Calculated properties

Within LDA, trigonal Sn3S2Se4 (No. 156) is found to have a theoretical bandgap energy of 0.5 eV. epsilon-InSe (P-6m2) (-1.6% biaxial strain in the (0001) plane) was studied in RPBE+D3, where its theoretical bandgap energy equals 0.6 eV. As measured, unstrained InSe (P-6m2) has a band gap of 1.31 eV (4 K, near-band-edge photoluminescence peak).